TiGeO4 in I-4m2, (110) biaxial strain, ε = -3.6% / HSE / calculated energy band gap 4.03 eV
MgPd3Ni2 intermetallic in P-3m1 / r²SCAN / magnetic moment per atom 0.35 μ_B/atom
La3Y3Bi3Te2Se in Cm, at 1 GPa / GGA-PBEsol / calculated energy band gap 0.00 eV
lithium indium aluminum selenide Li2InAlSe4 in I-4 / TM / calculated E_g^dir 2.477 eV
Sr2Mg2Au2Si3Ge in C2 / HSE12+SOC / calculated energy band gap 0.00 eV
PdSi2P3 in Imm2 / r²SCAN / density 3.858 g/cm3 / mean nearest-neighbor separation 2.260 Å / lattice parameter a 3.547 Å / unit-cell parameter b 11.31 Å / unit-cell edge length c 5.483 Å / avg. NN distance at the Pd site (4 neighbors) 2.343 Å
MgZn4Se2Te3 in I-4m2, uniaxial strain ∥ [001]: -1.2% / HSE / calculated energy band gap 2.12 eV
Ni4AgIn intermetallic in Cmmm / r²SCAN / density of electronic states g(E) within roughly 0.2 eV on either side of the Fermi level 1.233 states/eV per atom / modulus of rigidity (Hill average) 52.96 GPa / Hill Young's modulus E_H 143.5 GPa / Poisson's ratio ν_H in the Hill approximation 0.354 / longitudinal sound speed in the polycrystalline material 4.911 km/s / shear sound speed (polycrystalline) 2.332 km/s
indium aluminum nitride InAl3N4 in P3m1, (0001) biaxial strain, ε = +1.6% / PET-MAD-S 1.6+D3(BJ) (machine-learned potential) / atomic volume 11.8 Å3/atom
Cd2Pb2SeS3 in C2, in the unit cell of Cd2Hg2SeS3 / HISS / calculated E_g^dir 1.607 eV
Ge4SnSi2C in Pm / HSE / density of electronic states g(E) within roughly 0.4 eV on either side of the Fermi level 0.145 states/eV per atom / mixing enthalpy with respect to Pm Ge4Si3C and Pm Ge4Sn3C 94.86 meV atom⁻¹
Y2CuGa intermetallic in Fm-3m / r²SCAN / electron mean free path (EMFP) at 300 K 4.260 nm
hexagonal TiB2, uniaxial strain ∥ [11-20]: -0.75% / CHGNet 0.3.0 (machine-learned potential) / atomic volume 8.5 Å3/atom; vs expt.: unstrained TiB2 (P6/mmm): volume = 8.59 Å³/atom (diffraction)
calcium gold magnesium silicide CaAuMgSi2 in I-4m2 / MS-PBEl / atomic volume 19.5 Å3/atom
Mg5S2Se3 in Imm2 / SOGGA / formation energy -1.21 eV atom⁻¹
indium tin antimonide InSnSb in P6_3mc / GGA-PBEsol (remark: without LO-TO splitting) / highest optical phonon frequency at Γ 133 cm-1
zirconium titanium sulfide Zr3TiS8 in R-3m / TASK / calculated energy band gap 1.14 eV
Zr2Cd in I4/mmm / r²SCAN / formation energy -0.14 eV atom⁻¹
InGa2AlAs4 in Amm2, -2% uniaxial strain along [100] / HSE / calculated energy band gap 1.08 eV
beryllium cadmium lead selenide Be2CdPbSe4 in I-4 / GGA-PBEsol / electron effective mass 0.33 m_e
SrCu2SiS3Se in P1, -0.8% biaxial strain in the (001) plane / r²SCAN / calculated energy band gap 1.75 eV
Lu4O4H3F in Pm / GGA-PBEsol / reciprocal of the direction-averaged inverse hole effective mass 0.813 m_e / modulus of rigidity (Hill average) 62.16 GPa / Hill Young's modulus E_H 161.3 GPa / ω_max(Γ) of the simulation cell 1111 cm-1 / mixing enthalpy with respect to R-3m LuOH and R-3m LuOF 8.992 meV atom⁻¹ / Poisson's ratio ν_H in the Hill approximation 0.298
MoCuAl2 intermetallic in P4/mmm / PET-OMat-S (machine-learned potential) / modulus of rigidity (Hill average) 76.15 GPa / Hill Young's modulus E_H 194.7 GPa / C11 208.6 GPa / C12 110.3 GPa / C13 115.4 GPa / C33 221.1 GPa
TiMoSi4 in F222 / r²SCAN / λ 0.261 / electron mean free path (EMFP) at 300 K 9.988 nm
scandium indium antimonide Sc2InSb in R-3m / MACE-MPA-0 (machine-learned potential) / lowest zone-center optical phonon frequency (negative if imaginary) 81.61 cm-1
InAl2As2Bi in Pm / GGA-PBEsol / formation energy -0.15 eV atom⁻¹
CoAu2CuSn2 intermetallic in Immm, uniaxial strain ∥ [100]: -1.5% / HSE (remark: not the ground state; doubtful) / atomic volume 18.3 Å3/atom
hexagonal LiO, (0001) biaxial strain, ε = +0.8% / TASK / calculated E_g^dir 3.402 eV; vs expt.: unstrained LiO (P63/mmc): optical gap = 3.0 eV (powder, 295 K, UV/Vis diffuse reflectance)
SiGe in Cm, at p = 3 GPa / GGA-PBEsol (remark: without LO-TO splitting) / highest optical phonon frequency at Γ 494 cm-1; vs expt.: Si0.5Ge0.5 (diamond-type random alloy, Fd-3m): highest zone-centre phonon = 490 cm⁻¹ (film, 300 K, Raman scattering)
barium tin fluoride Ba2SnF6 in Immm / r2SCAN+rVV10 / formation energy -3.57 eV atom⁻¹
Mg2PdAl intermetallic in P6_3/mmc / PET-OMat-S (machine-learned potential) / C44 43.57 GPa / Poisson's ratio ν_H in the Hill approximation 0.261 / longitudinal sound speed in the polycrystalline material 5.666 km/s / shear sound speed (polycrystalline) 3.223 km/s / Debye characteristic temperature from elastic data 405.1 K
Cd2Hg2SSe3 in P3m1 / HSE / calculated energy band gap 0.57 eV